Simulation summary

According to DFT-LDA, HfV4N5 in Immm has a DOS near E_F (about ±0.2 eV) of 0.677 states/eV per atom.

At the PW91 level, ordered Ga0.75Al0.25As in P3m1 shows a calculated bandgap energy of 0.65 eV. Experiment gives Ga0.75Al0.25As (alloy, F-43m) a band gap of 1.81 eV (film, 300 K, direct, reflectivity).

At the GGA-PBE level, LiAg3Rh2O6 in C2/m (+4.5% uniaxial deformation along [001], cell otherwise fixed) shows a DOS near E_F (about ±0.4 eV) of 0.466 states/eV per atom, a DOS spin polarization near E_F of -41.57 %, a maximum local spin moment of 0.565 Bohr magnetons and a σ_uniaxial (tensile > 0) of 10.29 GPa.

At the GGA-PBEsol level, ordered ZnSe0.5Te0.5 in P3m1 shows a calculated bandgap energy of 0.47 eV. In experiments on ZnSe0.5Te0.5 (alloy, F-43m), the band gap is 2.3 eV.

According to MACE-MPA-0 (machine-learned potential), ordered WGe0.25Si1.75 in Amm2 has a bulk modulus B of 294 GPa.

At the PBE+D3(BJ) level, Cd2SeTe in R3m shows a bulk modulus B of 47 GPa.

According to MS2, InGaAsBi in Pmm2 (remark: doubtful: it includes the strain energy of another functional's geometry) has a formation energy from the elements of -0.05 eV atom⁻¹.

According to PET-MAD-S 1.6 (machine-learned potential), MgS in P63mc has a volume of 22.7 A^3/atom. In the lab, MgS (Fm-3m) shows a volume of 17.61 Å³/atom (diffraction).

According to HSE06@PBE, ordered Ge0.5Sn2.5N4 in F-43m (-1.5% [001] uniaxial strain) has a calculated smallest direct gap of 1.484 eV.

According to GGA-PBE, NaOH in Pbcm has a volume of 10.1 A^3/atom. In the lab, NaOH (P21/m) shows a volume of 10.98 Å³/atom (diffraction).

At the PET-OMat-S (machine-learned potential) level, a two-dimensional crystal of SnPt3S2Se6 (uniaxial strain of +0.8% parallel to the shortest primitive vector) shows an E_strained − E_unstrained of 0.554 meV atom⁻¹ and a σ_2D (uniaxial, tensile positive) of 0.532 N/m.

According to MACE-MPA-0 (machine-learned potential), RuNb4VN6 in P3m1 has a volume of 10.7 A^3/atom.